## WMoSSe3, sheet
N12-SX results
remark: doubtful
valence band maximum below the vacuum level: 5.8 eV

## Rb2PdF6 [#225]
DFT-PBEsol results
calculated band gap Eg: 2.3 eV

## MnCo5Ni2 [P4/mmm], neutral Co vacancy (next to 8 Co and 4 Ni), 32-atom cell, from the pure elements
DFT-r2SCAN results
defect formation enthalpy ΔHf: 2.1 eV

## TaNb3Zn12 [#187]
DFT-PBEsol results
remark: doubtful: the cell and its end members may not have kept one structure
alloy formation enthalpy from the P-6m2 parent compounds TaZn3 and NbZn3: 0.765 meV/atom

## InAlSe2 [#160], (11-20) facet, thickness t = 3.7 Å
DFT-PBEsol results
⟨dNN⟩: 2.595 Å
geometric slab thickness excluding atomic radii: 2.343 Å
minimum distance between any two atoms: 2.428 Å

## PtNb2S4Se2 [#12]
DFT (LDA) results
DOS within ~0.4 eV of EF: 0.175 states/eV per atom

## Au, substitutional indium (In_Au), site fraction 1/27
DFT (LDA) results
remark: doubtful
DOS within ~0.4 eV of EF: 0.334 states/eV per atom

## Mn2FeGa [#225]
HSE12 results
magnetic moment per atom: 2.4 μB/atom
observed: Mn2FeGa (tetragonal Heusler (D0_22-type), I4/mmm): saturation moment per atom = 0.1775 μB (5 K, magnetometry)

## SrYAgSe3 [#11]
DFT-r2SCAN results
length of lattice vector a: 8.468 Å
b: 4.168 Å
lattice parameter c: 9.285 Å

## MgYAu2 [P63/mmc], Pb substituting for Mg, 1 in 8
SCAN+rVV10 results
remark: doubtful: it includes the strain energy of another functional's geometry
substitution energy: 0.9 eV

## Cu2SiS3 [Cmc21], (100) surface, 16.2 Å film
DFT (LDA) results
valence band maximum below the vacuum level: 5.4 eV

## YAuAgIn [#44]
DFT-r2SCAN results
DOS within ~0.4 eV of EF: 0.350 states/eV per atom
Hill shear modulus: 24.42 GPa
Hill-averaged Young's modulus: 67.42 GPa
Voigt-Reuss-Hill Poisson ratio ν_VRH: 0.381
speed of sound (longitudinal, polycrystalline): 3.543 km/s
speed of sound (shear waves, polycrystal): 1.555 km/s